DFT results

1. YZrRu₂(111) surface (P4/mmm): GGA-PBEsol work function 3.57 eV
2. YNiAg(001) surface (Pmma), spin polarisation off: r²SCAN work function 4.06 eV
3. HfRe₂(101̄2) surface (P6₃/mmc): r²SCAN work function 4.24 eV
4. MnIr5 (P2/m), (20-1) surface: r²SCAN work function 5.32 eV
5. TiSeBr(102̄) surface (P2₁/m): r²SCAN+rVV10 work function 4.84 eV
6. Sc₁₇B₃₆Sb(101̄4) surface (R3̄m): r²SCAN work function 4.02 eV
7. Ba₃MgTl(010) surface (Pmc2₁): r²SCAN+rVV10 work function 2.46 eV
8. B33 HfPt (Cmcm), (131) surface: r²SCAN+rVV10 work function 3.90 eV
9. Mn₄Fe₂Ga₃(107) surface (I4/mmm): r²SCAN work function 4.37 eV
10. Pd5B (P21/c), (110) surface: r²SCAN work function 4.73 eV
11. Li₂IrGa(110) surface (F4̄3m): r²SCAN work function 3.69 eV
12. zirconium digermanide(130) surface (Cmcm): r²SCAN+rVV10 work function 4.22 eV
13. Nb3Se2 (I4/mmm), (001) surface: r²SCAN+rVV10 work function 4.05 eV
14. YRu₂RhB₂(041) surface (Cmmm): r²SCAN work function 3.87 eV
15. Nd₄SmN₄(101) surface (C2/m): r²SCAN work function 2.22 eV
16. BaMnCuAs2 (P4/nmm), (203) surface: r²SCAN work function 4.18 eV
17. β-brass (CuZn) (Pm3̄m), (210) face: r²SCAN work function 4.46 eV
18. DyCoSi₂(100) surface (Cmcm), spin polarisation off: r²SCAN work function 4.18 eV
19. Ba₂ReN₃(101) surface (Cmce): r²SCAN work function 1.97 eV
20. TcFe₄(010) surface (Fmmm): r²SCAN work function 4.72 eV
21. AlZr3N2 (P63/mmc), (10-12) surface: r²SCAN+rVV10 work function 3.34 eV
22. MnNi₄Zn₃(112̄0) surface (R3̄m): r²SCAN work function 4.70 eV
23. Ni₄Pt₅(112̄) surface (C2/m): r²SCAN+rVV10 work function 5.08 eV
24. LaAgAl2 (Cmcm), (150) surface: r²SCAN work function 3.78 eV
25. Ti₃TaN₂(130) surface (Cmcm): r²SCAN work function 4.09 eV
26. Zr₃AlC(130) surface (Cmcm): r²SCAN work function 3.75 eV
27. 2H-tantalum disulfide(0001) surface: rev-vdW-DF2 work function 6.14 eV; vs measured: TaS2 (P63/mmc): work function = 5.6 eV
28. La₃N₂(101̄2) surface (P3̄m1): r²SCAN+rVV10 work function 2.64 eV
29. Co₂GaGe(210) surface (Fm3̄m): r²SCAN work function 4.53 eV
30. YMgZn (P-62m), (10-12) surface: r²SCAN work function 3.32 eV
31. InSn6Te8 (R-3), (10-14) surface: r²SCAN+rVV10 work function 4.98 eV
32. Sc4Se3S2 (C2/m), (31-2) surface: r²SCAN work function 3.42 eV